First-principles data

crystal	space group	theory	remark	result	measured
grossite (CaAl$_4$O$_7$)	-	revTPSS	-	lattice constant a 12.950 Å; lattice constant b 8.935 Å; lattice constant c 5.461 Å; cell angle β 107.20 degrees	a = 12.886, b = 8.883, c = 5.442 Å (295 K, powder X-ray diffraction, on the paper's own axes)
yellow-phase CsSnI$_3$	Pnma, orthorhombic	revPBE+D3	-	lattice constant a 10.481 Å; lattice constant b 4.683 Å; lattice constant c 17.836 Å	a = 10.35, b = 4.763, c = 17.684 Å (300 K, X-ray diffraction, on the paper's own axes)
GaNb$_4$S$_8$	F-43m, cubic	revPBE+D3	-	lattice constant a 9.849 Å	a = 9.987 Å (50 K, diffraction)
cubic perovskite KNbO$_3$	-	r²SCAN+rVV10	-	lattice constant a 3.987 Å	a = 4.015 Å (perovskite, 298 K, indexed as cubic)
GdIr2	Fd-3m	BLYP	-	lattice constant a 7.731 Å	a = 7.55 Å (diffraction)
IrSi$_3$	P6$_3$mc, hexagonal	BLYP	-	lattice constant a 4.858 Å; lattice constant c 6.712 Å	a = 4.35, c = 6.63 Å (hexagonal)
La$_2$Zr$_2$O$_7$ pyrochlore	-	r²SCAN+rVV10	-	lattice constant a 10.786 Å	a = 10.795 Å (powder XRD at ambient conditions)
Cs$_3$As	P6$_3$cm, hexagonal	revPBE	-	lattice constant a 11.396 Å; lattice constant c 11.669 Å	a = 10.783, c = 11.147 Å (single crystal, 293 K, single-crystal X-ray diffraction)
CoBr2	P-3m1	PBE+D3	D3 may have made this false	lattice constant a 3.694 Å; lattice constant c 6.008 Å	a = 3.7, c = 6.13 Å (CdI2 type (C6))
Na$_2$Te	Fm-3m, cubic	r²SCAN+D4	-	lattice constant a 7.260 Å	a = 7.329 Å (antifluorite)
CaFe$_4$Sb$_{12}$	Im-3, cubic	MS2	-	lattice constant a 9.125 Å	a = 9.162 Å (filled skutterudite)
YGa2	P6/mmm	SCAN	-	lattice constant a 4.173 Å; lattice constant c 4.101 Å	a = 4.217, c = 4.111 Å (diffraction)
tetragonal BiOCl	-	r²SCANh	-	lattice constant a 3.882 Å; lattice constant c 7.580 Å	a = 3.883, c = 7.347 Å (tetragonal)
Ni$_2$VGa	Fm-3m, cubic	revPBE+D3	-	lattice constant a 5.702 Å	a = 5.806 Å (diffraction)
Co$_2$Al$_5$	P6$_3$/mmc, hexagonal	PBE	-	lattice constant a 7.675 Å; lattice constant c 7.588 Å	a = 7.671, c = 7.608 Å (Co2Al5 type)
wurtzite-stannite Cu2CdGeS4	Pmn21	PBE0	-	lattice constant a 7.734 Å; lattice constant b 6.582 Å; lattice constant c 6.319 Å	a = 7.692, b = 6.555, c = 6.299 Å (diffraction, on the paper's own axes)
SrSn$_2$Se$_4$	Fdd2, orthorhombic	LDA	it relaxed far from the starting structure	lattice constant a 20.519 Å; lattice constant b 20.703 Å; lattice constant c 14.583 Å	a = 21.892, b = 21.893, c = 13.547 Å (293 K, diffraction, on the paper's own axes)
alpha-Ta5Si3	I4/mcm	PBEsol	-	lattice constant a 6.504 Å; lattice constant c 11.812 Å	a = 6.516, c = 11.873 Å (α, Cr5B3 type)
La5Si3	I4/mcm	rev-vdW-DF2	-	lattice constant a 7.978 Å; lattice constant c 13.709 Å	a = 7.95 Å
NaMnF3	Pnma	LDA	-	lattice constant a 5.628 Å; lattice constant b 7.759 Å; lattice constant c 5.371 Å	a = 5.747, b = 8.004, c = 5.548 Å (diffraction, on the paper's own axes)
CsSmCdSe$_3$	Cmcm, orthorhombic	r²SCAN-L	-	lattice constant a 4.340 Å; lattice constant b 16.017 Å; lattice constant c 11.301 Å	a = 4.3, b = 15.779, c = 11.201 Å (153 K, diffraction, on the paper's own axes)
Rb$_2$Cu$_2$TiS$_4$	P4$_2$/mcm, tetragonal	BEEF-vdW	-	lattice constant a 5.692 Å; lattice constant c 13.513 Å	a = 5.605, c = 13.154 Å (153 K, X-ray diffraction)
PdSn2	I41/acd	optB88-vdW	-	lattice constant a 6.594 Å; lattice constant c 24.901 Å	a = 6.491, c = 24.353 Å (diffraction)
Pt$_2$Al$_3$	P-3m1, trigonal	vdW-DF2	-	lattice constant a 4.308 Å; lattice constant c 5.404 Å	a = 4.209 Å (hexagonal)